| Compound | Symmetry | Case | Method | Remark | Result | experimental value |
|---|---|---|---|---|---|---|
| α-GaPO₄ | P3₁21, No. 152 | - | PBE | - | net spin moment 0.00 μB/atom | - |
| vanadium manganese iron phosphide VMn₂FeP₄ | Cc, No. 9 | - | r2SCAN | - | maximum local magnetic moment 2.67 μB; Js 0.58 T; magnitude of the spin polarization at the Fermi level 63 %; FM stabilisation energy against the most favourable competing order 9 meV per magnetic atom | - |
| potassium iodide KI | Cmcm, No. 63 | - | PBE | - | average volume per atom 44.3 Å³ per atom | KI (Fm-3m): volume 44.09 Å³/atom (diffraction) |
| TaSbO₄ | C2/c, No. 15 | - | r2SCAN | - | enthalpy of formation -2.42 eV atom⁻¹ | - |
| thallium iodide TlI | Cmcm, No. 63 | - | r²SCAN+rVV10 | - | calculated density 7.20 g/cc; ΔE vs. competing phases -172 meV per atom; cohesive energy Ec 2.63 eV atom⁻¹ | density 7.07 g/cm³ (α, rhombic, 293 K), cohesive energy 425 kJ/mol (heats of formation) |
| Na₂LiPO₄ | Pmn2₁, No. 31 | - | DD-r²SCANH | - | DD-r2SCANH minimum direct gap minus fundamental gap 0.00 eV | - |
| LaVO₂N | P2₁2₁2₁, No. 19 | - | r2SCAN | - | ΔE vs. competing phases 16 meV per atom | - |
| cesium scandium hafnium oxide CsScHfO₄ | P1̄, No. 2 | gap: HSE06, wavelength: 589, thickness: 500 | an independent-particle absorption spectrum (r²SCAN, shifted to HSE06's gap) | - | constringence 41.5 | - |
| PaON | F4̄3m, No. 216 | - | r²SCAN+rVV10 | - | calculated density 11.09 g/cc; ΔE vs. competing phases 13 meV per atom; cohesive energy Ec 7.90 eV atom⁻¹ | - |
| strontium scandium ruthenium oxide Sr₂ScRuO₆ | P2₁/c, No. 14 | - | r2SCAN | - | average volume per atom 12.7 Å³ per atom | - |
| CsAu intermetallic | Cmcm, No. 63 | - | r2SCAN | - | average volume per atom 40.1 Å³ per atom | CsAu (Pm-3m): volume 38.71 Å³/atom (diffraction) |
| Li₄B₃N₃Se₂ | R32, No. 155 | - | PBEsol, fully quasi-harmonic | - | PBEsol orientation-averaged coefficient of linear thermal expansion α at room temperature in the full quasiharmonic approximation 62.3 ×10⁻⁶ K⁻¹ | - |
| cadmium manganese oxide Cd₂Mn₃O₈ | C2/m, No. 12 | - | spin-polarised G0W0@r²SCAN (with PBE+U's spin-orbit coupling added) | - | exchange splitting of the conduction band edge from G0W0 on top of r2SCAN including spin-orbit coupling 0.04 eV; spin–orbit-corrected G₀W₀(r²SCAN) bandgap 2.84 eV; E(lowest empty d) − E_CBM (G₀W₀/r²SCAN + SOC) 0.00 eV | - |
| lithium praseodymium oxide LiPrO₂ | P4/mmm, No. 123 | - | r2SCAN | - | calculated density 5.96 g/cc; ΔE vs. competing phases 146 meV per atom | - |
| W₃Os₅ intermetallic | P6₃/mmc, No. 194 | - | PBE | - | average volume per atom 15.0 Å³ per atom | - |
| Co₂O(SO₄) | I4₁/amd, No. 141 | - | a study of an altermagnet's splitting in HSE06 (with r²SCAN+U's k-mesh correction) | from a coarse k-mesh | HSE06 mean altermagnetic band splitting 0.055 eV | - |
| Hf7Ni4Sn3 | P63/mmc | - | the learned potential PET-OMATPES, at its own relaxed structure and not DFT's | - | MLIP-relaxed volume 18.40 Å³ per atom; MLIP formation energy (MLIP-relaxed structures) -0.341 eV atom⁻¹; formation energy with respect to competing phases, with relaxations and energies from the same ML interatomic potential 200 meV per atom | - |
| ordered ZrSnSe₂.₅S₀.₅ | Pmn2₁, No. 31 | - | HSE06+D3 | - | enthalpy of formation -1.13 eV atom⁻¹ | - |
| CoFe₂O₂F₄ | P2₁, No. 4 | - | r²SCAN+U | - | transport spin polarization for the optimal current direction 0.0 %; maximal altermagnetic spin-splitting energy 0.00 eV; mean altermagnetic spin-splitting energy ⟨ΔE⟩ 0.000 eV; energy of the lowest non-altermagnetic order relative to the lowest altermagnetic order -0.4 meV per magnetic atom | - |
| Ba₂Sr(PO₄)₂ | R3̄m, No. 166 | - | r²SCAN+rVV10 | - | net spin moment 0.00 μB/atom | - |
| potassium vanadium oxide K₃V₃O₈ | P3̄m1, No. 164 | - | r²SCAN+U | - | theoretical energy band gap 1.42 eV | - |
| Li₂Si₂O₅ | P1, No. 1 | - | r2SCAN | - | calculated density 2.28 g/cc; ΔE vs. competing phases 57 meV per atom; cohesive energy Ec 5.74 eV atom⁻¹ | Li2Si2O5 (phase not stated): density 2.45 g/cm³ (single crystal) |
| BaP2N4 | Imm2 | - | r2SCAN | - | net spin moment 0.00 μB/atom | - |
| CaMnSi₂O₆ | C2, No. 5 | - | r²SCAN+U | - | FM stabilisation energy against the most favourable competing order -9.4 meV per magnetic atom | - |
| β-InSe | P63/mmc | - | vdW-DF3-opt2 | - | theoretical energy band gap 0.21 eV | band gap 1.34 eV (as the energy of the lowest free exciton, at 17 K, by optical absorption, on a single crystal) |
| sodium aluminum oxide NaAlO₂ | P4₁2₁2, No. 92 | - | DD-r²SCANH | - | DD-r2SCANH minimum direct gap minus fundamental gap 0.00 eV | - |
| CaAu2GaAs | I4mm | - | r2SCAN | - | enthalpy of formation -0.58 eV atom⁻¹ | - |
| copper indium fluoride CuInF₆ | P4₂nm, No. 102 | element: Li | HSE06 | - | mean binding energy of Li in the voids 5.93 eV per atom; mean voltage on filling with Li 5.93 V; swelling on filling with Li 1.2 %; theoretical band gap once filled with Li 4.64 eV; mean voltage of filling it with Li 5.93 V | - |
| CuCr2O4 | I41/amd | - | r2SCAN | - | net spin moment 0.00 μB/atom | net moment 0.104 μB/atom (at 2 K, by SQUID magnetometry, on a powder) |
| Hf₂TeBr₆ | C2/m, No. 12 | - | HSE06 | - | theoretical direct band gap 2.31 eV | - |
| Hg₃TeCl₄ | R3, No. 146 | - | PBE | - | average volume per atom 36.0 Å³ per atom | - |
| ordered KW₁.₅Mo₁.₅Se₃ | P321, No. 150 | - | HSE06 | - | theoretical energy band gap 0.60 eV | - |